1. hexagonal LiZn3 (P63/mmc, hexagonal): DFT (r2SCAN) volume per atom 13.8 Å³/atom
2. L12 YAl3: MACE-MPA-0 (machine-learned potential) volume per atom 19.4 Å³/atom
3. Ge2ZnH6 (I4/mmm): PET-MAD-S 1.6 (machine-learned potential) volume per atom 9.4 Å³/atom
4. rock-salt AgF (Fm-3m), +0.5% biaxial strain in the (110) plane: MACE-MPA-0 (machine-learned potential) volume per atom 16.0 Å³/atom [experiment: unstrained AgF (Fm-3m): volume = 14.89 Å³/atom (diffraction)]
5. SiSn (Pmma), -1.5% biaxial strain in the (001) plane: PET-MAD-S 1.6 (machine-learned potential) volume per atom 26.6 Å³/atom
6. monoclinic Ti4CN3 (C2/m, monoclinic), -0.8% uniaxial strain along [100]: DFT-PBEsol volume per atom 9.4 Å³/atom
7. monoclinic CrMo3O12 (Pm, monoclinic), +1% uniaxial strain along [010]: rVV10 volume per atom 12.7 Å³/atom
8. orthorhombic SnO2 (C2221, orthorhombic): DFT-PBE volume per atom 23.5 Å³/atom [experiment: SnO2 (P42/mnm): volume = 11.92 Å³/atom (diffraction)]
9. Ca2TiSnO6 (P4/mmm): MACE-MPA-0 (machine-learned potential) volume per atom 12.6 Å³/atom
10. cubic Ti2VPt (Fm-3m, cubic): PET-OMat-S (machine-learned potential) volume per atom 15.2 Å³/atom
11. monoclinic Ti3CN2 (C2/m, monoclinic), Immm order: GFN1-xTB (tight binding) volume per atom 9.4 Å³/atom
12. tetragonal Na3PaF8 (I4/mmm, tetragonal), -1.2% uniaxial strain along [001]: r²SCAN+rVV10 volume per atom 12.9 Å³/atom [experiment: unstrained Na3PaF8 (I4/mmm): volume = 13.38 Å³/atom (100 K, diffraction)]
13. ZrTi7Si8 (Pmmm), -1% uniaxial strain along [100]: MACE-MPA-0 (machine-learned potential) volume per atom 14.9 Å³/atom
14. tetragonal Sr2TiZrO6 (P4/mmm, tetragonal): DFT (LDA) volume per atom 12.7 Å³/atom
15. cubic SnSi7 (P-43m, cubic): GFN1-xTB (tight binding) volume per atom 23.0 Å³/atom
16. YMn8Ni4 (I4/mmm): DFT-PBE volume per atom 13.3 Å³/atom
17. WC-type TaC: DFT (LDA) volume per atom 11.2 Å³/atom [experiment: TaC (Fm-3m): volume = 11.04 Å³/atom (diffraction)]
18. Al2PAs (R3m): GFN1-xTB (tight binding) volume per atom 21.4 Å³/atom
19. monoclinic Ti2SnO6 (C2, monoclinic), +1% biaxial strain in the (001) plane: DFT-PBEsol volume per atom 19.0 Å³/atom
20. rhombohedral Al2PSb (R3m, rhombohedral), at 8 GPa: DFT (r2SCAN) volume per atom 22.5 Å³/atom
21. cubic RbGeI3 (Pm-3m, cubic): PET-OMAD-S (machine-learned potential) volume per atom 39.2 Å³/atom [experiment: volume = 43.07 Å³/atom (diffraction)]
22. monoclinic Cs2Fe4GeO9 (C2, monoclinic): PBE+U volume per atom 21.0 Å³/atom
23. CdHgS2 (P-4m2): DFT-PBEsol volume per atom 25.2 Å³/atom
24. trigonal HfMoCN (P3m1, trigonal): DFT (r2SCAN) volume per atom 11.6 Å³/atom